{"compound": "NaCaClBr2", "space_group": "Cmcm", "method": "DFT-PBEsol", "V/N [Å³ per atom]": 27}
{"compound": "CaMgN12", "space_group": "F222", "method": "WC", "V/N [Å³ per atom]": 12}
{"compound": "MgCe", "space_group": "Pm-3m", "method": "DFT-r2SCAN", "V/N [Å³ per atom]": 29, "observed": "volume 29.61 Å³/atom (diffraction)"}
{"compound": "PdF4", "space_group": "I41md", "method": "DFT-PBEsol", "V/N [Å³ per atom]": 13, "observed": "PdF4 (Fdd2): volume 12.57 Å³/atom (diffraction)"}
{"compound": "ZrTeS4", "space_group": "C2/m", "method": "r2SCAN+D3(BJ)", "V/N [Å³ per atom]": 24}
{"compound": "LaCoN3", "space_group": "C2/m", "method": "DFT-PBEsol", "V/N [Å³ per atom]": 15}
{"compound": "MnAlGe", "space_group": "I4mm", "method": "DFT-PBEsol", "V/N [Å³ per atom]": 13, "observed": "MnAlGe (P4/nmm): volume 15.15 Å³/atom (diffraction)"}
{"compound": "Ba3PbCa4Te8", "space_group": "I4/mmm", "method": "DFT-r2SCAN", "V/N [Å³ per atom]": 38}
{"compound": "TlGaSe2", "space_group": "I4/mcm", "method": "DFT-PBEsol", "V/N [Å³ per atom]": 25, "observed": "volume 26.01 Å³/atom (diffraction)"}
{"compound": "WNi3", "space_group": "P63/mmc", "method": "SevenNet-0 (machine-learned potential)", "V/N [Å³ per atom]": 12}
{"compound": "CaMnSb2", "space_group": "P4/nmm", "method": "MACE-MPA-0 (machine-learned potential)", "remark": "not the ground state", "V/N [Å³ per atom]": 25}
{"compound": "Ta4NbW5", "space_group": "Cmmm", "method": "DFT-r2SCAN", "V/N [Å³ per atom]": 17}
{"compound": "MnAlSi", "space_group": "I4mm", "method": "DFT-r2SCAN", "V/N [Å³ per atom]": 12}
{"compound": "NbVRh2In", "space_group": "I4mm", "method": "DFT-PBEsol", "V/N [Å³ per atom]": 16}
{"compound": "Pd8Cd7AuBi2", "space_group": "C2", "method": "MACE-MPA-0 (machine-learned potential)", "V/N [Å³ per atom]": 19}
{"compound": "MnCoAl", "space_group": "P4/nmm", "method": "DFT-PBEsol", "V/N [Å³ per atom]": 11}
{"compound": "Li2BeGeSe4", "space_group": "I-4", "method": "DFT-r2SCAN", "V/N [Å³ per atom]": 22}
{"compound": "TiCrCo10", "space_group": "P1", "method": "PET-OMat-S (machine-learned potential)", "V/N [Å³ per atom]": 11}
{"compound": "LiCo2Si", "space_group": "Fm-3m", "method": "DFT-PBEsol", "V/N [Å³ per atom]": 10}
{"compound": "Pt4Co3NiGa4", "space_group": "P-1", "method": "PET-OMat-S (machine-learned potential)", "V/N [Å³ per atom]": 14}
{"compound": "InGaAsSb", "space_group": "P3m1", "method": "DFT-PBEsol", "V/N [Å³ per atom]": 28}
{"compound": "NbNi2Al3", "space_group": "P4/mmm", "method": "PET-OMat-S (machine-learned potential)", "V/N [Å³ per atom]": 14}
{"compound": "YHBrI", "space_group": "R3m", "method": "HSE06+D3", "V/N [Å³ per atom]": 25}
{"compound": "CrCo2", "space_group": "P21/m", "method": "MACE-MPA-0 (machine-learned potential)", "V/N [Å³ per atom]": 11}